First-principles data

At the LDA level, ordered Hf0.75Ti0.25N [R-3m] shows a density of states within about 0.2 eV of the Fermi level of 0.296 states/eV per atom.
According to PBE0, tetragonal PbTiO3 [P4mm] (-0.8% biaxial strain in the (110) plane) has a calculated smallest direct gap of 4.337 eV.
At the PBE level, ordered BaHf0.5Zr0.5S3 [P-3m1] (remark: doubtful: the gap is so narrow that the bands may be crossed or inverted) shows a calculated band gap of 0.07 eV.
According to PET-OMat-S (machine-learned potential), TiSi2 (titanium disilicide) [Fm-3m] (remark: without LO-TO splitting) has a highest zone-center phonon frequency of 308 cm-1.
According to EAM (force field), CuPb2Zr [P4/nmm] ((001) in-plane biaxial strain of +1.2%) (remark: doubtful: it relaxed to a cell whose proportions differ from the given one's by over 8%) has a volume of 24.9 Å³/atom.
At the LDA level, ordered Ba0.5Sr0.5HfO3 [P4/mmm] (P4/mmm-ordered, unlike-pair fraction 33%) (remark: doubtful: it includes the strain energy of another functional's geometry) shows an energy relative to the Fm-3m order of -3.756 meV/atom.
At the LDA level, Cr2OSeI2 [Pmm2] shows a volume of 22.5 Å³/atom.
According to PBEsol, AuIn2 [P-3m1] has a density of 10.55 g/cm³, a mean distance to the nearest neighbour of 2.814 Å, a lattice constant a of 3.502 Å, a lattice constant c of 6.321 Å and a mean distance from the Au site to its 6 nearest neighbours of 2.814 Å. In experiments on AuIn2 (Fm-3m), the density is 10.3 g/cm³.
At the PET-OMat-S (machine-learned potential) level, Al8Fe4Y [I4/mmm] ((001) in-plane biaxial strain of +1.6%) shows a volume of 15.0 Å³/atom.
At the PBEsol level, C3Sn2Zn2 [R3m] (constrained to the Zn2Ge2C3 lattice) shows a mean distance to the nearest neighbour of 1.997 Å and a mean distance from the Sn site to its 4 nearest neighbours of 2.100 Å.
According to PBEsol+U, Sr2TiGeO6 [Fm-3m] has a shear modulus (Hill average) of 119.8 GPa, a Young's modulus (Hill average) of 295.9 GPa, an elastic constant C11 of 328.4 GPa, an elastic constant C12 of 114.8 GPa and an elastic constant C44 of 129.4 GPa.
According to PBE, diamond-cubic germanium has a shear modulus (Hill average) of 43.00 GPa, a Young's modulus (Hill average) of 101.1 GPa, an energy relative to the lonsdaleite structure of -20.77 meV/atom, a Poisson's ratio (Hill average) of 0.176, a Vickers hardness (empirical estimate) of 6.493 GPa and a longitudinal speed of sound in a polycrystal of 4.722 km/s. Measurements on it find a shear modulus of 55 GPa (polycrystal, 298 K), a Young's modulus of 138 GPa, a Poisson's ratio of 0.207 (isotropic average of measured elastic constants), a Vickers hardness of 780 kgf/mm², or 7.65 GPa (diamond) and a longitudinal speed of sound of 5400 m/s, or 5.4 km/s (low frequency).